| Formula | Space group | Case | lab value | Functional | Remark | Result |
|---|---|---|---|---|---|---|
| CrF2 (chromium(II) fluoride) | P2_1/c | - | - | DFT-LDA | - | calculated E_gap 0.9 eV |
| Rb2Cu2TiS4 | P42/mcm | - | volume 22.95 Å³/atom (153 K, diffraction) | PBE0 | - | volume per atom 24 A^3/atom |
| hexagonal lanthanum oxysulfide | - | on the r2SCAN structure | - | HISS | - | calculated E_gap 4.5 eV |
| uraninite (urania) | - | - | bulk modulus 207 GPa (uraninite, isothermal, static compression) | PBE+D3 | - | bulk modulus 208 GPa |
| fluorite cerium dioxide | - | - | a = 5.411 Å (fluorite, powder, after six TPR/OSC redox cycles, XRD) | DFT-LDA | - | lattice parameter a 5.358 angstrom |
| RbBiGeS4 | P2_1/c | - | volume 27.41 Å³/atom (153 K, diffraction) | HSE06+D3 | - | volume per atom 26 A^3/atom |
| half-Heusler LaPdBi | - | - | - | r²SCAN+D4 | - | bulk modulus 78 GPa |
| wurtzite MgTe | P63mc | - | formation enthalpy -208 kJ/mol (wurtzite (B4), 298 K) | r²SCAN+D3 | - | ΔHf -1.0 eV atom⁻¹ |
| β-ruthenium tetraphosphide | P-1 | - | volume 15.44 Å³/atom (diffraction) | BEEF-vdW | - | volume per atom 16 A^3/atom |
| ZrGeTe4 | Cmc2_1 | - | volume 29.04 Å³/atom (150 K, diffraction) | rev-vdW-DF2 | - | volume per atom 30 A^3/atom |
| chromium germanium carbide MAX phase | P6_3/mmc | - | - | revPBE+D3 | - | volume per atom 11 A^3/atom |
| NaCl-type ytterbium monosulfide | - | - | bulk modulus 72 GPa (powder, high-pressure X-ray diffraction) | optB86b-vdW | - | bulk modulus 69 GPa |
| K2Ca(CO3)2 | R-3m | - | - | r²SCAN0 | - | ΔHf -2.2 eV atom⁻¹ |
| spinel CdIn2O4 | Fd-3m | - | volume 13.75 Å³/atom (diffraction) | LAK | - | volume per atom 14 A^3/atom |
| fluorite-type AuGa2 | - | - | a = 6.07 Å (fluorite type (C1)) | GGA-PBEsol | - | lattice parameter a 6.084 angstrom |
| monoclinic sodium nickel oxide | - | - | - | vdW-DF3-opt2 | - | total magnetic moment per atom 0.2 μ_B/atom |
| BaZnOS (barium zinc oxysulfide) | Cmcm | - | a = 3.962, b = 12.854, c = 6.117 Å (240 K, diffraction, on the paper's own axes) | r²SCAN+rVV10 | - | lattice parameter a 3.939 angstrom; b-axis lattice constant 12.813 angstrom; unit cell dimension c 6.090 angstrom |
| MnSO4 | Cmcm | - | - | revPBE | in its own antiferromagnetic order | total magnetic moment per atom 0.0 μ_B/atom |
| Cr3Si (trichromium silicide) | Pm-3n | - | volume 11.81 Å³/atom (diffraction) | r²SCAN+rVV10 | - | volume per atom 11 A^3/atom |
| Fe4O5 | Cmcm | - | - | GGA-PBEsol | - | isotropic shear modulus 63.1 GPa; orientation-averaged Young's modulus 170 GPa; Poisson's ratio (polycrystalline average) 0.351; elastic stiffness c11 306 GPa; elastic stiffness c12 147 GPa; elastic stiffness c13 121 GPa |
| CsSnI3 | Pnma | - | a = 10.35, b = 4.763, c = 17.684 Å (300 K, diffraction, on the paper's own axes) | revPBE | it relaxed far from the starting structure | lattice parameter a 9.067 angstrom; b-axis lattice constant 12.751 angstrom; unit cell dimension c 8.933 angstrom |
| Ruddlesden–Popper Sr3Ti2O7 | I4/mmm | - | - | LAK | - | ΔHf -3.4 eV atom⁻¹ |
| AlB2-type chromium diboride | - | - | formation enthalpy -119 kJ/mol, or -0.412 eV per atom (at 298 K, by solute-solvent drop calorimetry) | HSE06 hybrid DFT | - | ΔHf -0.3 eV atom⁻¹ |
| rhombohedral bismuth triiodide | - | - | formation enthalpy -150 kJ/mol (298 K) | MS2 | - | ΔHf -0.4 eV atom⁻¹ |